| compound | space group | case | method | remark | result | measured |
|---|---|---|---|---|---|---|
| alpha-O7Si2Y2 | - | uniaxial [001] strain of +1%, laterally clamped | r2SCAN meta-GGA | - | static dielectric constant κ 13 | - |
| Al15Hf5La3O37 | Cc, #9 | - | r2SCAN meta-GGA | doubtful: the cell isn't fully relaxed | effective mass of electrons 4.07 m_e | - |
| LiMoOP | Pmma, #51 | - | vdW-DF2 | - | theoretical energy band gap 0.0 eV | - |
| NW3 | P6322, #182 | at a pressure of 3 GPa | r2SCAN meta-GGA | - | volume change -0.838 % | - |
| cubic Al3Ti | - | - | r2SCAN meta-GGA | without LO-TO splitting | highest Γ-point phonon frequency 362 cm⁻¹ | - |
| paramelaconite (Cu4O3) | - | -1.6% biaxial strain parallel to (110) | r2SCAN meta-GGA | - | lattice parameter a 5.842 Å; lattice parameter c 9.688 Å; volumetric mass density 6.077 g/cm³; average nearest-neighbor distance 1.853 Å; smallest first-neighbour distance of copper 1.820 Å; maximum distance from Cu to its first-shell neighbors 1.980 Å | unstrained Cu4O3 (I41/amd): a = 5.837, c = 9.932 Å; unstrained Cu4O3 (paramelaconite, tetragonal, I41/amd): density 6.04 g/cm³ |
| Al3Ca3NbO14Sn2 | P321, #150 | - | HSE06 hybrid DFT | doubtful: it includes the strain energy of another functional's geometry | E_f -2.7 eV/atom | - |
| AlCo2Ta | Fm-3m, #225 | -1% biaxial strain parallel to (001) | r2SCAN meta-GGA | - | average DOS within approximately ±0.2 eV of the Fermi level 0.202 states/eV per atom; mean carrier speed at the Fermi energy 4.824 10⁵ m/s; spin polarization around the Fermi energy 100 %; maximum local spin moment 1.157 μB; strain energy 3.012 meV per atom; direction-averaged in-plane stress σ_ip (positive for tension) -3.563 GPa | unstrained AlCo2Ta (Fm-3m): ordered moment 0.75 μB (for Co) |